First-principles data

When B2BaIr2 (I4/mmm) is calculated with r2SCAN (remark: metallic, and in good metals electrons carry most of the heat), the Wiedemann–Franz estimate of κe at T = 300 K is 26 W/m·K, the K/G is 1.64, the vl is 4.43 km s⁻¹, the speed of sound (transverse waves) is 2.57 km s⁻¹, the average sound velocity is 2.85 km s⁻¹, the Debye characteristic temperature is 325 K and the κL,min is 0.78 W/m·K.

When Ni2P2Sc (I4/mmm) is calculated with r2SCAN (remark: metallic, and in good metals electrons carry most of the heat), the Wiedemann–Franz estimate of κe at T = 300 K is 44 W/m·K, the K/G is 2.04, the vl is 6.99 km s⁻¹, the speed of sound (transverse waves) is 3.81 km s⁻¹, the average sound velocity is 4.25 km s⁻¹, the Debye characteristic temperature is 539 K and the κL,min is 1.5 W/m·K.

We ran r2SCAN on Au2BaGaMg (I-4m2) (remark: metallic, and in good metals electrons carry most of the heat) and found that its Wiedemann–Franz estimate of κe at T = 300 K is 25 W/m·K, its K/G is 3.73, its vl is 2.96 km s⁻¹, its speed of sound (transverse waves) is 1.32 km s⁻¹, its average sound velocity is 1.49 km s⁻¹, its Debye characteristic temperature is 153 K and its κL,min is 0.37 W/m·K.

When As2La3Te (P-3m1) is calculated with r2SCAN+rVV10 (remark: metallic, and in good metals electrons carry most of the heat), the charge-carrier thermal conductivity LσT at 300 K calculated with r²SCAN is 29 W/m·K, the K/G is 1.73, the vl is 4.38 km s⁻¹, the speed of sound (transverse waves) is 2.50 km s⁻¹, the average sound velocity is 2.78 km s⁻¹, the Debye characteristic temperature is 264 K and the κL,min is 0.53 W/m·K.

We ran r2SCAN on Nb3Ir (Pm-3n) (remark: metallic, and in good metals electrons carry most of the heat) and found that its Wiedemann–Franz estimate of κe at T = 300 K is 24 W/m·K, its K/G is 2.11, its vl is 5.77 km s⁻¹, its speed of sound (transverse waves) is 3.11 km s⁻¹, its average sound velocity is 3.47 km s⁻¹, its Debye characteristic temperature is 402 K and its κL,min is 1.0 W/m·K. When it is measured, the Debye temperature is 409 K (A15).

We ran r2SCAN on AlCaPt (Pnma) (remark: metallic, and in good metals electrons carry most of the heat) and found that its Wiedemann–Franz estimate of κe at T = 300 K is 33 W/m·K, its K/G is 2.70, its vl is 4.30 km s⁻¹, its speed of sound (transverse waves) is 2.14 km s⁻¹, its average sound velocity is 2.40 km s⁻¹, its Debye characteristic temperature is 264 K and its κL,min is 0.65 W/m·K.

We ran r2SCAN on HfZrN2 (P4/mmm) (remark: metallic, and in good metals electrons carry most of the heat) and found that its Wiedemann–Franz estimate of κe at T = 300 K is 49 W/m·K, its K/G is 1.67, its vl is 6.85 km s⁻¹, its speed of sound (transverse waves) is 3.95 km s⁻¹, its average sound velocity is 4.39 km s⁻¹, its Debye characteristic temperature is 574 K and its κL,min is 1.6 W/m·K.

When CaIn7 (Fm-3m) is calculated with r2SCAN (remark: metallic, and in good metals electrons carry most of the heat), the Wiedemann–Franz estimate of κe at T = 300 K is 33 W/m·K, the K/G is 3.26, the vl is 2.97 km s⁻¹, the speed of sound (transverse waves) is 1.39 km s⁻¹, the average sound velocity is 1.56 km s⁻¹, the Debye characteristic temperature is 157 K and the κL,min is 0.36 W/m·K.

When PdPt2Sn (P4/mmm) is calculated with r2SCAN (remark: metallic, and in good metals electrons carry most of the heat), the Wiedemann–Franz estimate of κe at T = 300 K is 21 W/m·K, the K/G is 2.84, the vl is 4.35 km s⁻¹, the speed of sound (transverse waves) is 2.13 km s⁻¹, the average sound velocity is 2.39 km s⁻¹, the Debye characteristic temperature is 282 K and the κL,min is 0.75 W/m·K.

When LaNiSi2 (R-3m) is calculated with r2SCAN (remark: metallic, and in good metals electrons carry most of the heat), the Wiedemann–Franz estimate of κe at T = 300 K is 38 W/m·K, the K/G is 1.75, the vl is 5.96 km s⁻¹, the speed of sound (transverse waves) is 3.40 km s⁻¹, the average sound velocity is 3.77 km s⁻¹, the Debye characteristic temperature is 427 K and the κL,min is 1.0 W/m·K. When LaNiSi2 (Cmcm) is measured, the Debye temperature is 451 K (calorimetric, low-temperature heat capacity).

When Au2Ti5V (P-4m2) is calculated with r2SCAN (remark: metallic, and in good metals electrons carry most of the heat), the Wiedemann–Franz estimate of κe at T = 300 K is 19 W/m·K, the K/G is 1.83, the vl is 5.34 km s⁻¹, the speed of sound (transverse waves) is 3.00 km s⁻¹, the average sound velocity is 3.34 km s⁻¹, the Debye characteristic temperature is 393 K and the κL,min is 0.99 W/m·K.

When HfMgZn (P4/nmm) is calculated with r2SCAN (remark: metallic, and in good metals electrons carry most of the heat), the Wiedemann–Franz estimate of κe at T = 300 K is 24 W/m·K, the K/G is 1.57, the vl is 4.15 km s⁻¹, the speed of sound (transverse waves) is 2.44 km s⁻¹, the average sound velocity is 2.70 km s⁻¹, the Debye characteristic temperature is 301 K and the κL,min is 0.70 W/m·K.

When Na3Pt4Ge4 (I-43m) is calculated with r2SCAN (remark: metallic, and in good metals electrons carry most of the heat), the Wiedemann–Franz estimate of κe at T = 300 K is 27 W/m·K, the K/G is 3.24, the vl is 4.01 km s⁻¹, the speed of sound (transverse waves) is 1.87 km s⁻¹, the average sound velocity is 2.11 km s⁻¹, the Debye characteristic temperature is 230 K and the κL,min is 0.58 W/m·K.

When rock-salt InAs (Fm-3m) is calculated with r2SCAN (remark: metallic, and in good metals electrons carry most of the heat), the Wiedemann–Franz estimate of κe at T = 300 K is 22 W/m·K, the K/G is 2.21, the vl is 4.11 km s⁻¹, the speed of sound (transverse waves) is 2.18 km s⁻¹, the average sound velocity is 2.44 km s⁻¹, the Debye characteristic temperature is 255 K and the κL,min is 0.58 W/m·K. Measurements on InAs (F-43m) find a longitudinal speed of sound of 4.28 km/s and a transverse speed of sound of 2.35 km/s. Measurements on InAs (sphalerite, F-43m) find a Debye temperature of 249 K (0 K).

We ran r2SCAN on WMo (P21/m) (remark: metallic, and in good metals electrons carry most of the heat) and found that its Wiedemann–Franz estimate of κe at T = 300 K is 130 W/m·K, its K/G is 2.07, its vl is 5.76 km s⁻¹, its speed of sound (transverse waves) is 3.12 km s⁻¹, its average sound velocity is 3.48 km s⁻¹, its Debye characteristic temperature is 414 K and its κL,min is 1.1 W/m·K.

When Co2B (dicobalt boride) (I4/mcm) is calculated with r2SCAN (remark: metallic, and in good metals electrons carry most of the heat), the electronic thermal conductivity at 300 K from the Wiedemann–Franz law (PBEsol) is 49 W/m·K, the K/G is 2.10, the vl is 7.43 km s⁻¹, the speed of sound (transverse waves) is 4.01 km s⁻¹, the average sound velocity is 4.47 km s⁻¹, the Debye characteristic temperature is 650 K and the κL,min is 2.0 W/m·K.

When Al4Ir5Ta (P4/mmm) is calculated with r2SCAN (remark: metallic, and in good metals electrons carry most of the heat), the Wiedemann–Franz estimate of κe at T = 300 K is 150 W/m·K, the K/G is 1.78, the vl is 5.55 km s⁻¹, the speed of sound (transverse waves) is 3.14 km s⁻¹, the average sound velocity is 3.49 km s⁻¹, the Debye characteristic temperature is 433 K and the κL,min is 1.1 W/m·K.

When SrAg2SnSi (I4mm) is calculated with r2SCAN (remark: metallic, and in good metals electrons carry most of the heat), the electronic thermal conductivity at 300 K from the Wiedemann–Franz law (PBEsol) is 60 W/m·K, the K/G is 2.02, the vl is 4.10 km s⁻¹, the speed of sound (transverse waves) is 2.24 km s⁻¹, the average sound velocity is 2.50 km s⁻¹, the Debye characteristic temperature is 263 K and the κL,min is 0.59 W/m·K.

When AlCo2Fe (P4/mmm) is calculated with r2SCAN (remark: metallic, and in good metals electrons carry most of the heat), the electronic thermal conductivity at 300 K from the Wiedemann–Franz law (PBEsol) is 81 W/m·K, the K/G is 1.68, the vl is 7.04 km s⁻¹, the speed of sound (transverse waves) is 4.06 km s⁻¹, the average sound velocity is 4.51 km s⁻¹, the Debye characteristic temperature is 597 K and the κL,min is 1.7 W/m·K.

We ran r2SCAN on Rh6ScZr (P4/mmm) (remark: metallic, and in good metals electrons carry most of the heat) and found that its Wiedemann–Franz estimate of κe at T = 300 K is 50 W/m·K, its K/G is 2.05, its vl is 5.86 km s⁻¹, its speed of sound (transverse waves) is 3.18 km s⁻¹, its average sound velocity is 3.55 km s⁻¹, its Debye characteristic temperature is 429 K and its κL,min is 1.1 W/m·K.

We ran r2SCAN on Rh2InP (Pmmn) (remark: metallic, and in good metals electrons carry most of the heat) and found that its electronic thermal conductivity at 300 K from the Wiedemann–Franz law (PBEsol) is 49 W/m·K, its K/G is 2.35, its vl is 5.27 km s⁻¹, its speed of sound (transverse waves) is 2.75 km s⁻¹, its average sound velocity is 3.08 km s⁻¹, its Debye characteristic temperature is 361 K and its κL,min is 0.93 W/m·K.

We ran r2SCAN on ZrGe (zirconium monogermanide) (Cmcm) (remark: metallic, and in good metals electrons carry most of the heat) and found that its Wiedemann–Franz estimate of κe at T = 300 K is 28 W/m·K, its K/G is 1.83, its vl is 5.59 km s⁻¹, its speed of sound (transverse waves) is 3.14 km s⁻¹, its average sound velocity is 3.50 km s⁻¹, its Debye characteristic temperature is 392 K and its κL,min is 0.94 W/m·K.

We ran r2SCAN on Ni3PtSi4 (P21/m) (remark: metallic, and in good metals electrons carry most of the heat) and found that its Wiedemann–Franz estimate of κe at T = 300 K is 44 W/m·K, its K/G is 2.01, its vl is 6.22 km s⁻¹, its speed of sound (transverse waves) is 3.40 km s⁻¹, its average sound velocity is 3.79 km s⁻¹, its Debye characteristic temperature is 484 K and its κL,min is 1.3 W/m·K.

We ran r2SCAN on Mo4TaW (Cmmm) (remark: metallic, and in good metals electrons carry most of the heat) and found that its Wiedemann–Franz estimate of κe at T = 300 K is 120 W/m·K, its K/G is 2.21, its vl is 5.80 km s⁻¹, its speed of sound (transverse waves) is 3.08 km s⁻¹, its average sound velocity is 3.44 km s⁻¹, its Debye characteristic temperature is 407 K and its κL,min is 1.0 W/m·K.